First-principles data

1. Ba₂NpMoO₆ (space group #87): DFT (r2SCAN) maximum on-site magnetic moment 2.47 Bohr magnetons, J_s 0.00 T, E(lowest non-FM order) − E(FM) -22 meV per magnetic atom
2. ZrW₇Si₁₆O₄₈ (space group #5): r2SCAN+U (remark: the magnetic order is undecided) maximum on-site magnetic moment 0.92 Bohr magnetons, J_s 0.18 T, E(lowest non-FM order) − E(FM) 0.0 meV per magnetic atom
3. GdNi3ZnB (space group P6/mmm): DFT (r2SCAN) maximum on-site magnetic moment 7.10 Bohr magnetons, J_s 1.09 T, absolute DOS spin polarization at E_F 16 %, E(lowest non-FM order) − E(FM) 14 meV per magnetic atom
4. Ba₃SnN (space group #194): DFT (r2SCAN) maximum on-site magnetic moment 0.42 Bohr magnetons, J_s 0.06 T, absolute DOS spin polarization at E_F 56 %, E(lowest non-FM order) − E(FM) 7 meV per magnetic atom
5. delta-LiV₂O₅ (space group #63): DFT (r2SCAN) maximum on-site magnetic moment 0.35 Bohr magnetons, J_s 0.00 T, E(lowest non-FM order) − E(FM) -12 meV per magnetic atom
6. Mn₂Ti₃O₈ (space group #12): r2SCAN+U+rVV10 maximum on-site magnetic moment 4.20 Bohr magnetons, J_s 0.00 T, E(lowest non-FM order) − E(FM) -2 meV per magnetic atom
7. Ca₃NiTi₈F₄₀ (space group #1): DFT (PBEsol) (remark: the magnetic order is undecided) maximum on-site magnetic moment 1.66 Bohr magnetons, J_s 0.03 T, E(lowest non-FM order) − E(FM) 0.0 meV per magnetic atom
8. CrAl₇ (space group #225): DFT (r2SCAN) maximum on-site magnetic moment 3.24 Bohr magnetons, J_s 0.33 T, absolute DOS spin polarization at E_F 12 %, E(lowest non-FM order) − E(FM) 197 meV per magnetic atom
9. Ba₃La₈AuF₃₂ (space group #8): DFT (PBEsol) (remark: the magnetic order is undecided) maximum on-site magnetic moment 0.55 Bohr magnetons, J_s 0.02 T, E(lowest non-FM order) − E(FM) 0.0 meV per magnetic atom
10. pyrochlore Ca₂Ru₂O₇: DFT (r2SCAN) maximum on-site magnetic moment 1.37 Bohr magnetons, J_s 0.00 T, E(lowest non-FM order) − E(FM) -134 meV per magnetic atom
11. Ni₈Sn₇Ge(BO₃)₁₆ (space group #148): r2SCAN+U (remark: the magnetic order is undecided) maximum on-site magnetic moment 1.74 Bohr magnetons, J_s 0.00 T, E(lowest non-FM order) − E(FM) 0.0 meV per magnetic atom
12. D019 Fe3Ga (space group P63/mmc): DFT (PBEsol) maximum on-site magnetic moment 2.14 Bohr magnetons, J_s 1.60 T, absolute DOS spin polarization at E_F 10 %, E(lowest non-FM order) − E(FM) 57 meV per magnetic atom [experimental value: Fe3Ga (Fm-3m): ordered moment 2.5 μB (for Fe)]
13. MnGa₇Mo₈O₃₂ (space group #42): r2SCAN+U maximum on-site magnetic moment 3.43 Bohr magnetons, J_s 0.00 T, E(lowest non-FM order) − E(FM) -5 meV per magnetic atom
14. Gd₃Co₄Ge₄ (space group #71): DFT (r2SCAN) maximum on-site magnetic moment 7.09 Bohr magnetons, J_s 0.00 T, absolute DOS spin polarization at E_F 0.00 %, E(lowest non-FM order) − E(FM) -46 meV per magnetic atom
15. anti-Th3P4-type Nd₄Bi₃: DFT (r2SCAN) (remark: 4f moments left out) maximum on-site magnetic moment 0.29 Bohr magnetons, J_s 0.13 T, absolute DOS spin polarization at E_F 19 %, E(lowest non-FM order) − E(FM) 12 meV per magnetic atom
16. Sn8IrW7O32 (space group P1): DFT (r2SCAN) (remark: the magnetic order is undecided) maximum on-site magnetic moment 0.30 Bohr magnetons, J_s 0.02 T, E(lowest non-FM order) − E(FM) -1 meV per magnetic atom
17. Ge₇WF₃₂ (space group #160): optB86b-vdW (remark: the magnetic order is undecided) maximum on-site magnetic moment 0.77 Bohr magnetons, J_s 0.04 T, E(lowest non-FM order) − E(FM) 3 meV per magnetic atom
18. GdNiGa₃Ge (space group #107): DFT (r2SCAN) maximum on-site magnetic moment 7.08 Bohr magnetons, J_s 0.00 T, absolute DOS spin polarization at E_F 0.00 %, E(lowest non-FM order) − E(FM) -11 meV per magnetic atom
19. LaCoSi (space group P4/nmm): rev-vdW-DF2 (remark: the magnetic order is undecided) maximum on-site magnetic moment 0.37 Bohr magnetons, J_s 0.00 T, absolute DOS spin polarization at E_F 0.00 %, E(lowest non-FM order) − E(FM) -2 meV per magnetic atom
20. rhombohedral Th₂Fe₇ (space group #166): DFT (r2SCAN) maximum on-site magnetic moment 2.72 Bohr magnetons, J_s 1.26 T, absolute DOS spin polarization at E_F 43 %, E(lowest non-FM order) − E(FM) 71 meV per magnetic atom [experimental value: Th2Fe7 (Ce2Ni7 type, P63/mmc): saturation moment per atom 1.07 μB (0 K)]
21. MnCo₃Ge₂ (space group #164): DFT (r2SCAN) maximum on-site magnetic moment 3.29 Bohr magnetons, J_s 1.01 T, absolute DOS spin polarization at E_F 57 %, E(lowest non-FM order) − E(FM) 58 meV per magnetic atom
22. MnGe₂ (space group #140): DFT (r2SCAN) maximum on-site magnetic moment 2.70 Bohr magnetons, J_s 0.00 T, absolute DOS spin polarization at E_F 0.00 %, E(lowest non-FM order) − E(FM) -18 meV per magnetic atom
23. MnCo5Al6 (space group Cmmm): DFT (r2SCAN) maximum on-site magnetic moment 3.14 Bohr magnetons, J_s 0.14 T, absolute DOS spin polarization at E_F 50 %, E(lowest non-FM order) − E(FM) 10 meV per magnetic atom
24. Fe4In (space group I4/m): DFT (r2SCAN) maximum on-site magnetic moment 2.79 Bohr magnetons, J_s 1.82 T, absolute DOS spin polarization at E_F 50 %, E(lowest non-FM order) − E(FM) 193 meV per magnetic atom